DFT results

GGA-PBEsol run on HfSn [P213, No. 198], (0 0 1)-oriented surface, 8.4 Å film finished: density of states within about 0.2 eV of the Fermi level = 0.754 states/eV per atom
DFT-LDA run on orthorhombic tin monoselenide [Pnma, No. 62], atomically thin sheet, 3 layers finished: calculated smallest direct gap = 0.900 eV; vs expt.: bulk SnSe (orthorhombic layered Pmcn, Pnma): smallest direct gap 1.05 eV (300 K, polarised white-light reflection/transmission)
r²SCAN run on Fe2Co [Fmmm, No. 69] (remark: doubtful: it includes the strain energy of another functional's geometry) finished: formation energy = -0.10 eV per atom
PBE+D3(BJ) run on BiSb3Se3Te3 [Cm, No. 8] (remark: doubtful: the gap is so narrow that the bands may be crossed or inverted) finished: calculated smallest direct gap = 0.111 eV
PET-OMat-S (machine-learned potential) run on zincblende aluminum phosphide finished: bulk modulus = 82 GPa; vs expt.: bulk modulus 95 GPa
MACE-MPA-0 (machine-learned potential) run on Mg4CdO5 [Immm, No. 71] finished: volume = 10.5 Å³ per atom
GGA-PBE run on GeSiO4 [P21/c, No. 14], (0 1 0)-oriented surface, 6.6 Å film finished: electron affinity = 5.62 eV
GGA-PBE run on ScAlO3 [R3c] finished: lowest optical phonon at the zone centre (negative if imaginary) = 230.3 cm⁻¹, mean electronic relative permittivity = 4.197, long-wavelength refractive index (mean over directions) = 2.049, birefringence (extraordinary less ordinary index) = -0.061
vdW-DF-C09 run on Nb2O3Se [P3m1, No. 156] finished: density of states within about 0.4 eV of the Fermi level = 0.686 states/eV per atom
r²SCAN run on TiTaAlC [P-3m1, No. 164], (11-20)-oriented surface, 4.6 Å film finished: surface energy = 2.74 J/m²
WC run on TaNbGeSe [P1, No. 1] finished: formation energy = -0.44 eV per atom
GGA-PBEsol run on Hf3S3TeSe2 [P31m] (remark: doubtful: it includes the strain energy of another functional's geometry) finished: energy of mixing from HfSSe and HfSTe in the P3m1 structure = 4.237 meV/atom
SevenNet-l3i5 (machine-learned potential) run on W3SiGe5 [Fmm2, No. 42] finished: shear modulus (Hill average) = 84.53 GPa, Young's modulus (Hill average) = 218.5 GPa, highest zone-centre vibration of the computed cell = 333.1 cm⁻¹, energy of mixing from WSi2 and WGe2 in the I4/mmm structure = 10.33 meV/atom, Poisson's ratio (Hill average) = 0.292, longitudinal speed of sound in a polycrystal = 4.999 km/s
r²SCAN run on Mg3Zn3TeSe5 [P31m, No. 157], antimony on the selenium site (next to 1 Mg and 3 Zn), 6.67% Sb finished: lattice constant a = 7.208 Å, lattice constant c = 6.877 Å, mean distance from the doped site to its 4 nearest neighbours = 2.644 Å, change in volume per atom = 1.345 %
rev-vdW-DF2 run on ZnPS3 [C2/m, No. 12], atomically thin sheet, 2 layers finished: electron affinity = 4.17 eV
GGA-PBEsol run on Ti2HgSn [Pmmm], (110) surface, 4.8 Å film finished: mean distance to the nearest neighbour = 2.697 Å, distance between the film's outermost nuclei = 3.513 Å, shortest distance between two atoms = 2.529 Å
GGA-PBE run on InGaN2 [P3m1, No. 156], neutral indium vacancy defect, under -1% of biaxial strain in the (0001) plane (on the ordered crystal's own axes), 36-atom cell finished: net spin moment of the cell = 3.001 μB, largest spin moment on one atom = 0.491 μB
HSE run on cubic indium nitride, (1 1 0)-oriented surface, 5.3 Å film finished: calculated smallest direct gap = 1.472 eV; vs expt.: bulk InN (zincblende, F-43m): band gap 0.61 eV (direct)
r²SCAN run on MgCdSe2 [I-42d, No. 122], (1 1 0)-oriented surface, 8.5 Å film finished: calculated band gap = 2.58 eV
PBEsol+D3(BJ) run on CNH6F [R3m], sheet, 3 layers (remark: doubtful) finished: calculated smallest direct gap = 1.973 eV
PET-OMat-S (machine-learned potential) run on Cd4Hg2SSe5 [P3m1, No. 156], neutral selenium-on-mercury antisite (next to 1 S and 3 Se), 36-atom cell, from the pure elements finished: formation energy = 1.48 eV
DFT-LDA run on LaNiSi [I41md, No. 109], neutral nickel self-interstitial, 30-atom cell, from the pure elements finished: formation energy = -0.12 eV
GGA-PBEsol run on Y3ScIn2N6 [Pmmm, No. 47], neutral indium vacancy defect, 24-atom cell (remark: doubtful: the moment doesn't fit the electron count, so bands are partly filled on this k-mesh) finished: net spin moment of the cell = 2.604 μB, largest spin moment on one atom = 0.400 μB
r2SCAN+D4 run on MgZnSe2 [P3m1, No. 156], (11-20)-oriented surface, 6.2 Å film (remark: doubtful: it includes the strain energy of another functional's geometry) finished: surface energy = 0.53 J/m²